Simulation summary

ordered Sr$_{0.5}$Ca$_{0.5}$CO$_3$ (Pmc2$_1$) / r2SCAN+D4 / hole effective mass (harmonic mean over directions): 3.969 m_e
BrPb$_2$Sb (P3m1) / DFT (r2SCAN) / calculated minimum vertical band gap: 0.771 eV
purple plague (Al2Au) (Fm-3m) / EAM (force field) / lowest optical phonon frequency at Γ (imaginary shown as negative): 166.5 cm⁻¹
Ba$_2$H$_3$NO$_6$ (P$\bar{6}$2m) / DFT-PBE / ε$_∞$ (isotropic average): 2.850 / directionally averaged long-wavelength refractive index: 1.688 / double refraction (n$_e$ − n$_o$): -0.046; vs experiment: size of the birefringence = 0.08 (at 589.6 nm, retardation in a polarizing microscope)
GeHfO$_8$Ti$_2$ (Pm) / hybrid DFT (HSE06) / calculated band-gap energy: 4.95 eV
O$_6$Si$_2$Ti (C2) / DFT (r2SCAN) (remark: doubtful: it includes the strain energy of another functional's geometry) / heat of formation: -3.09 eV/atom
CoHgO$_4$Pt$_2$ (P2/m) / MACE-MPA-0 (machine-learned potential) / isotropic shear modulus μ (Hill approximation): 42.76 GPa / Hill-averaged Young's modulus: 115.1 GPa
Co$_5$Y (P6/mmm), (10$\bar{1}$0) in-plane biaxial strain of -0.5% / DFT-PBE / density of states within about 0.2 eV of the Fermi energy: 1.589 states/eV per atom / spin polarization P close to the Fermi level: -79.19 % / maximum local spin moment: 1.524 Bohr magnetons / E$_{strain}$: 0.516 meV per atom / avg. in-plane stress (+ = tension): -1.121 GPa; vs experiment: unstrained Co5Y (P6/mmm): ordered moment = 1.72 μB (for Co, polarized neutron diffraction)